Calculated properties

Q: What does r²SCAN+SOC give for CaLaPtCu (P3m1)?
A: The electronic density of states near the Fermi level (within about 0.2 eV) is 0.552 states/eV per atom and the mean Fermi speed is 3.590 10⁵ m/s.

Q: What does optB88-vdW give for Li2YBiTe4 (P2/m) (remark: doubtful)?
A: The electron effective mass m* is 0.27 m₀.

Q: What does LDA give for Ag5In (R32) (remark: doubtful: it includes the strain energy of another functional's geometry)?
A: The formation energy from the elements is 0.0 eV atom⁻¹.

Q: What does evGW@r²SCAN give for Cs2Rb2AuI2Br (Cmmm)?
A: The theoretical energy band gap is 6.1 eV.

Q: What does MACE-MPA-0 (machine-learned potential) give for PtCoCa2N2 (Pmmm)?
A: The V/N is 16 A^3/atom.

Q: What does LDA give for BiSAt (P2_1/m)?
A: The isotropic aggregate VS is 1.019 km s⁻¹ and the ΘD (elastic) is 104.5 K.

Task: estimate the LDA result for bcc tantalum (-1% uniaxial strain parallel to [001]).
Answer: electronic density of states near the Fermi level (within about 0.2 eV) 1.297 states/eV per atom, mean Fermi speed 6.281 10⁵ m/s, energy difference ΔE with respect to the unstrained lattice 0.929 meV per atom, uniaxial stress (tension positive) -1.724 GPa, free-carrier plasma energy averaged over all directions 9.023 eV and intraband plasma energy for polarisation parallel to the basal plane 8.952 eV
Experimentally, unstrained Ta (Im-3m) has a plasma energy of 6.2 eV.

Q: What does TPSSh give for LuVO4 (lutetium orthovanadate) (P2/c)?
A: The theoretical energy band gap is 2.8 eV.
Experiment gives LuVO4 (I41/amd) a band gap of 3.76 eV (optical absorption).

Q: What does r²SCAN+SOC give for Ga2Cu2CaSr (P-3m1)?
A: The V/N is 22 A^3/atom.

Task: estimate the PET-OMat-S (machine-learned potential) result for wurtzite beryllium selenide (P6_3mc).
Answer: isotropic average of the lattice thermal conductivity tensor at 300 K 82.66 W/mK, κ_lat ⊥ c at 300 K 83.65 W/mK, c-axis κ_lat at 300 K 80.67 W/mK and mean κ_lat of the monoisotopic crystal at T = 300 K 192.5 W/mK

Task: estimate the GGA-PBEsol result for CSi3 (Fmm2).
Answer: electronic density of states near the Fermi level (within about 0.2 eV) 0.266 states/eV per atom and mean Fermi speed 6.317 10⁵ m/s

Task: estimate the evGW0@r²SCAN result for Cu2SiS2Se (Imm2).
Answer: theoretical energy band gap 0.9 eV

Task: estimate the GGA-PBEsol result for AlLiIrZr (F-43m).
Answer: electronic density of states near the Fermi level (within about 0.2 eV) 0.932 states/eV per atom, mean Fermi speed 2.515 10⁵ m/s, modulus of rigidity (Hill average) 66.87 GPa, Young's modulus (Voigt–Reuss–Hill average) 174.1 GPa, C11 210.8 GPa and C12 114.3 GPa

Q: What does HSE give for GaAsO4 (gallium arsenate) (I4_1/amd)?
A: The theoretical energy band gap is 3.7 eV.

Q: What does PBE0 give for Sb2Sc2Se3STe2 (Cm)?
A: The theoretical energy band gap is 1.8 eV.

Task: estimate the LDA result for Ga3Al3P4As2 (P3m1).
Answer: V/N 21 A^3/atom

Task: estimate the HSE result for CsRbTe2 (Pmc21) (-1% biaxial strain in the (001) plane).
Answer: V/N 44 A^3/atom

Q: What does SOGGA give for SnScO2 (R-3m)?
A: The formation energy from the elements is -2.5 eV atom⁻¹.

Q: What does WC give for ZnV2O6 (Amm2) (+2% biaxial strain in the (001) plane)?
A: The energy difference ΔE with respect to the unstrained lattice is 6.130 meV per atom and the average in-plane normal stress (+ tensile, − compressive) is 3.127 GPa.

Task: estimate the r²SCAN result for PtHfS3Te (P3m1).
Answer: electron effective mass m* 0.65 m₀

Task: estimate the r²SCAN result for BiPO4 (bismuth phosphate) (Cmcm) (pressurized to 2 GPa).
Answer: longest O bond length in the first coordination shell 1.548 angstrom and relative volume variation -2.326 %

Q: What does GGA-PBEsol give for RhPtW (I4mm)?
A: The basal-plane ρλ is 5.296 10⁻¹⁶ Ω m², the product of resistivity and electron mean free path along the c direction is 20.09 10⁻¹⁶ Ω m², the ν (Hill average) is 0.292, the vL (polycrystal) is 5.132 km s⁻¹, the isotropic aggregate VS is 2.779 km s⁻¹ and the ΘD (elastic) is 377.3 K.

Q: What does r²SCAN give for ordered Sc0.2In0.8N (I-4m2)?
A: The theoretical direct band gap is 0.634 eV.

Task: estimate the LDA result for GaHg2Ag (R3m).
Answer: formation energy from the elements 0.0 eV atom⁻¹

Task: estimate the OFR2 result for AlPd2Ta (Cmmm).
Answer: electronic density of states near the Fermi level (within about 0.4 eV) 0.595 states/eV per atom

Task: estimate the MS-B86bl result for SnPtTi6 (Pm-3).
Answer: electronic density of states near the Fermi level (within about 0.2 eV) 1.048 states/eV per atom

Q: What does r²SCAN give for MoV3 (Fm-3m)?
A: The electronic density of states near the Fermi level (within about 0.2 eV) is 1.400 states/eV per atom, the mean Fermi speed is 4.268 10⁵ m/s, the free-carrier plasma energy averaged over all directions is 7.846 eV and the direction-averaged ρλ is 4.213 10⁻¹⁶ Ω m².

Q: What does HISS give for Hf2NbGe (P4/mmm)?
A: The electronic density of states near the Fermi level (within about 0.2 eV) is 0.482 states/eV per atom and the mean Fermi speed is 4.573 10⁵ m/s.

Task: estimate the GGA-PBEsol result for ZrTaAlC (P63mc).
Answer: V/N 15 A^3/atom

Task: estimate the rVV10+SOC result for Th2ZnMgN4 (Pmm2).
Answer: formation energy from the elements -1.1 eV atom⁻¹

Task: estimate the r²SCAN result for AlGaTi (P4/nmm) (keeping the HfGaAl lattice).
Answer: mean nearest-neighbor separation 2.688 angstrom and average distance from the Ti site to its 9 nearest neighbors 2.840 angstrom

Task: estimate the r²SCAN result for Zn3PdNi2 (P4/mmm) (keeping the Rh2PdZn3 lattice).
Answer: mean nearest-neighbor separation 2.574 angstrom and average distance from the Ni site to its 8 nearest neighbors 2.551 angstrom